Simulation summary

| Formula | Symmetry | Case | measured | Method | Calculated minimum direct band gap [eV] |
|---|---|---|---|---|---|
| quartz (SiO2) | P3_221, no. 154 | ε_biax = +2% in the (0001) plane | unstrained SiO2 (P42/mnm): optical gap = 8.75 eV (single crystal, 290 K, optical absorption threshold) | DFT-PBEsol | 5.924 |
| GeSi3C4 | P3m1, no. 156 | - | - | HSEsol | 4.266 |
| PtSe2 | - | atomically thin sheet, in-plane strain: +1%, biaxial | - | DFT-PBE | 1.410 |
| zinc-blende BP | F-43m | - | BP (F-43m): smallest direct gap = 4.25 eV (film, photo- and electroreflectance) | BLYP | 3.586 |
| Ga3AlAs4 | Pmm2 | +2% biaxial strain in the (100) plane, other dimensions held | Ga0.75Al0.25As (alloy, F-43m): band gap = 1.81 eV (film, 300 K, direct, reflectivity) | MS2 | 0.930 |
| 2H-SiC | - | uniaxially strained by -1.5% along [11-20] | unstrained SiC (3C, F-43m): smallest direct gap = 6.0 eV (298 K) | HSE06@PBE | 5.117 |
| w-BN | P6_3mc, no. 186 | - | BN (hexagonal (layered), P63/mmc): smallest direct gap = 6.42 eV (film, 300 K, photocurrent excitation spectroscopy) | PBE0 | 10.65 |
| HfZrCl8 | P-1, no. 2 | ε_biax = -2.4% in the (100) plane | - | DFT-r2SCAN | 3.926 |
| CuBiF4 | R-3m, no. 166 | under 7.5 GPa | - | WC | 1.054 |
| MgSn5O6 | Pm, no. 6 | - | - | TPSS | 1.181 |
| RbLaSn2O6 | P4/mmm | +1.5% biaxial strain in the (100) plane | - | WC | 1.557 |
| LiH | Fm-3m | - | - | TASK | 5.358 |